DFT results

1. CrMoN2 [P63/mmc], biaxially strained by +2.4% in the (0001) plane: r2SCAN mean density of states in a window of roughly ±0.2 eV centred on EF 0.673 states/eV per atom, E_strained − E_unstrained 19.65 meV/atom, ⟨σ∥⟩ (tension positive) 14.53 GPa
2. LaScAl2O6 [Fm-3m]: PBEsol electron band mass 0.70 m0
3. silver tantalate [R-3c]: PW91 volume 12.4 Å3/atom [experiment: AgTaO3 (R3c): volume 12.10 Å³/atom (diffraction)]
4. ordered PbS0.5Se0.5 [P-4m2]: PBE (remark: without LO-TO splitting) highest-frequency Γ mode without LO–TO splitting 195 1/cm
5. Y4AlN5 [R-3m]: optB88-vdW calculated direct gap Eg,dir 1.029 eV
6. Lu2Fe3Si5 [Ibam]: PET-OMat-S (machine-learned potential) (remark: without LO-TO splitting) highest-frequency Γ mode without LO–TO splitting 430 1/cm
7. RuNiAl2 [P4/mmm]: revPBE mean density of states in a window of roughly ±0.2 eV centred on EF 0.344 states/eV per atom, average vF 5.329 10⁵ m/s
8. BaCdAsF [P4/nmm], under uniaxial strain of +3% in the [001] direction, other dimensions fixed: PBEsol (remark: without LO-TO splitting) highest-frequency Γ mode without LO–TO splitting 244 1/cm
9. Ta3VSe10 [Amm2]: PBE calculated Eg 0.27 eV
10. CdCu3O4 [Cm]: PET-OMat-S (machine-learned potential) volume 12.7 Å3/atom
11. CsGeI2Br [Pmmm], ε_[100] = +2%, uniaxial: GLLB-SC hole conductivity effective mass (directional harmonic mean) 0.421 m0
12. Mn2OS [P21/m]: SevenNet-l3i5 (machine-learned potential) (remark: doubtful: it relaxed to a cell whose proportions differ from the given one's by over 8%) volume 15.9 Å3/atom
13. Cs4MgAs2Cl12 [R-3m]: SevenNet-0 (machine-learned potential) ΔEf -1.56 eV per atom
14. PtPdMg2 [C2/m]: PBE calculated Eg 0.00 eV
15. vanadium(II) selenide [Cmcm]: PBEsol highest spin moment of any atom 1.955 μB
16. MgSn5O6 [Cm]: HSE06@PBE calculated Eg 1.74 eV
17. Mg2HgSeTe2 [I-4m2], +3.6% biaxial strain in the (001) plane: PET-MAD-S 1.6 (machine-learned potential) (remark: without LO-TO splitting) highest-frequency Γ mode without LO–TO splitting 266 1/cm
18. HfZn [Pm-3m]: PBEsol calculated Eg 0.00 eV
19. Pb2LaTaO6 [C2/m]: PBE hole conductivity effective mass (directional harmonic mean) 0.833 m0
20. Ru2CoCu [Pmmm], -1.5% biaxial strain in the (001) plane: PBEsol (remark: doubtful) calculated Eg 0.00 eV
21. yttrium(III) nitride [P63/mmc]: MACE-MPA-0 (machine-learned potential) shear modulus (VRH average) 49.49 GPa, polycrystalline Young's modulus (Hill) 128.2 GPa, Voigt-Reuss-Hill Poisson ratio ν_VRH 0.295
22. ordered Ta0.5Nb0.5ZrO4 [P-4m2]: r2SCAN (remark: doubtful) mean density of states in a window of roughly ±0.4 eV centred on EF 0.516 states/eV per atom
23. ferruccite (sodium borofluoride): LDA electron band mass 0.62 m0
24. tetragonal plumbous oxide: optB88-vdW hole conductivity effective mass (directional harmonic mean) 3.625 m0, shear modulus (VRH average) 10.47 GPa, polycrystalline Young's modulus (Hill) 28.01 GPa, c11 61.20 GPa, c12 60.53 GPa